| formula | space group | functional | result | expt. |
|---|---|---|---|---|
| AuIrS₂ | #166 | HSE06 hybrid DFT | computed min. direct gap 2.49 eV | - |
| cubic Na₃SbSe₄ | #217 | HSE06 hybrid DFT | computed min. direct gap 1.93 eV | - |
| BiI₃ | #62 | r2SCAN+D4 | computed min. direct gap 2.37 eV | BiI3 (R-3): smallest direct gap 1.96 eV (single crystal, spectroscopic ellipsometry) |
| AlSb₃O₈ | #5 | r2SCANh | computed min. direct gap 4.18 eV; calculated density 5.69 g/cm^3; energy above the convex hull of competing phases 154 meV per atom | - |
| LiYVO₄ | #113 | r2SCAN+U | computed min. direct gap 1.53 eV | - |
| RbNa(BF4)2 | R32 | HSE06 hybrid DFT | computed min. direct gap 9.98 eV; calculated density 2.61 g/cm^3; energy above the convex hull of competing phases 5 meV per atom | - |
| Cs₂CaMgCl₆ | #225 | HSE06 hybrid DFT | computed min. direct gap 6.84 eV | - |
| Fr3NiCl5 | C2/m | r2SCAN+U | computed min. direct gap 3.09 eV | - |
| KLuF4 | P21/m | HSE06 hybrid DFT | computed min. direct gap 9.41 eV | - |
| MgBe₂Se₃ | #36 | HSE06 hybrid DFT | computed min. direct gap 4.43 eV | - |
| Re₃S₄Br | #2 | GGA-PBE | computed min. direct gap 1.42 eV | - |
| Al2Se3 | Cc | HSE06 hybrid DFT | computed min. direct gap 2.92 eV; calculated density 3.79 g/cm^3 | band gap 3.1 eV, density 3.91 g/cm³ (monoclinic) |
| PbO | #160 | HSE06 hybrid DFT | computed min. direct gap 0.88 eV | PbO (P4/nmm): smallest direct gap 2.84 eV (300 K, optical absorption) |
| Cu₅Mn₄F₁₈ | #14 | r2SCAN meta-GGA | computed min. direct gap 0.30 eV | - |
| Lu₂ZnZrO₆ | #115 | HSE06 hybrid DFT | computed min. direct gap 3.91 eV; calculated density 7.90 g/cm^3; energy above the convex hull of competing phases 139 meV per atom | - |
| BiTeBr | #156 | HSE06+D3 | computed min. direct gap 1.59 eV; computed electronic band gap E_g with SOC included 0.49 eV; calculated density 7.00 g/cm^3; energy above the convex hull of competing phases -22 meV per atom | smallest direct gap 0.59 eV (absorption edge), optical gap 0.55 eV (E parallel to c), density 6.65 g/cm³ (experimental density) |